When ordered GaP<sub>0.75</sub>Sb<sub>0.25</sub> (Cm) is calculated with GFN1-xTB (tight binding), the volume is 24 Å³/atom.
We ran GGA-PBEsol on RbFeF<sub>3</sub> (Pm-3m) (remark: not the ground state) and found that its volume is 14 Å³/atom.
When Y2ScAlO6 (P4/mmm) is calculated with GGA-PBE, the volume is 12 Å³/atom.
When Pb<sub>2</sub>SnTiO<sub>6</sub> (P4/mmm) is calculated with GGA-PBE, the volume is 13 Å³/atom.
We ran LDA on ordered In<sub>0.5</sub>Ga<sub>0.5</sub>As (P3m1) and found that its volume is 25 Å³/atom.
We ran PET-OMat-S (machine-learned potential) on ordered W<sub>0.5</sub>Mo<sub>0.5</sub> (R3) and found that its volume is 16 Å³/atom.
We ran GGA-PBEsol on ZrTi3O8 (Cm) and found that its volume is 12 Å³/atom.
We ran CHGNet 0.3.0 (machine-learned potential) on hcp thulium (-3% biaxial strain in the (0001) plane) and found that its volume is 29 Å³/atom. As measured, unstrained Tm (P63/mmc) has a volume of 30.10 Å³/atom (diffraction).
We ran GGA-PBEsol on YCdInO4 (R3m) (at 7.5 GPa) and found that its volume is 14 Å³/atom.
We ran GGA-PBE on SbGaNAs (Pmm2) and found that its volume is 20 Å³/atom.
When BaCaNb2O6 (Imm2) is calculated with GGA-PBEsol, the volume is 13 Å³/atom.
We ran GGA-PBE on CdHgZn2S4 (P3m1) (-3% biaxial strain in the (0001) plane) and found that its volume is 22 Å³/atom.
When Nb<sub>3</sub>V<sub>3</sub>Sn<sub>2</sub> (R32) (+1.6% biaxial strain in the (0001) plane) is calculated with LDA, the volume is 16 Å³/atom.
When TaFeGe (Pnma) is calculated with GGA-PBE, the volume is 14 Å³/atom.
When Sr<sub>2</sub>PbTi<sub>3</sub>O<sub>9</sub> (P4/mmm) (-1% biaxial strain in the (001) plane) is calculated with r²SCAN, the volume is 12 Å³/atom.
When Ruddlesden-Popper distrontium titanate (at 10 GPa) is calculated with rigid-ion Morse (force field), the volume is 13 Å³/atom. When Sr2TiO4 (I4/mmm) at ambient pressure is measured, the volume is 13.58 Å³/atom (diffraction).
We ran GGA-PBE on fluorite titanium(IV) oxide and found that its volume is 9 Å³/atom. When TiO2 (P42/mnm) is measured, the volume is 10.39 Å³/atom (300 K, diffraction).
When beta-molybdenum(IV) telluride is calculated with r2SCAN+D3(BJ), the volume is 26 Å³/atom. Experiment gives MoTe2 (P63/mmc) a volume of 24.96 Å³/atom (diffraction).
We ran LDA on 21R-carborundum and found that its volume is 10 Å³/atom. In the lab, SiC (P3m1) shows a volume of 10.34 Å³/atom (diffraction).
When SrAl<sub>2</sub>ZrO<sub>6</sub> (P4/mmm) is calculated with GGA-PBEsol, the volume is 10 Å³/atom.
We ran MACE-MPA-0 (machine-learned potential) on HfZrTiSiO<sub>8</sub> (I-4m2) (-1% biaxial strain in the (110) plane) and found that its volume is 12 Å³/atom.
We ran PBE+D3(BJ) on diantimony tritelluride (R-3m) (+2% biaxial strain in the (0001) plane) and found that its volume is 32 Å³/atom. When unstrained Sb2Te3 (R-3m) is measured, the volume is 31.97 Å³/atom (302 K, diffraction).
When HfZrN2 (P-6m2) (-1.6% uniaxial strain along [1-100]) is calculated with PET-OMat-S (machine-learned potential), the volume is 12 Å³/atom.
We ran revPBE on fluorite-type CoSi2 (Fm-3m) (+1% biaxial strain in the (001) plane) and found that its volume is 13 Å³/atom. As measured, unstrained CoSi2 (Fm-3m) has a volume of 12.87 Å³/atom (diffraction).
We ran r²SCAN on CdZn5Te6 (P3m1) and found that its volume is 30 Å³/atom.
We ran WC on GeBiSbS4 (I-4m2) and found that its volume is 23 Å³/atom.
When La3FeAl2O9 (P4/mmm) is calculated with PET-OMat-S (machine-learned potential), the volume is 11 Å³/atom.
We ran PET-OMat-S (machine-learned potential) on RhCo<sub>4</sub> (R-3m) and found that its volume is 12 Å³/atom.
We ran PBE+D3(BJ) on zinc-blende ZnS (F-43m) and found that its volume is 20 Å³/atom. Experimentally, ZnS (F-43m) has a volume of 19.78 Å³/atom (diffraction).
We ran GGA-PBEsol on lithium gallium disulfide (Amm2) and found that its volume is 19 Å³/atom. In experiments on LiGaS2 (Pna21), the volume is 20.01 Å³/atom (diffraction).
We ran PBE+D3(BJ) on As (Pm-3m) and found that its volume is 20 Å³/atom. Experimentally, As (R-3m) has a volume of 21.52 Å³/atom (299 K, diffraction).
We ran SevenNet-0 (machine-learned potential) on Ag<sub>6</sub>InSn (P4/mmm) and found that its volume is 19 Å³/atom.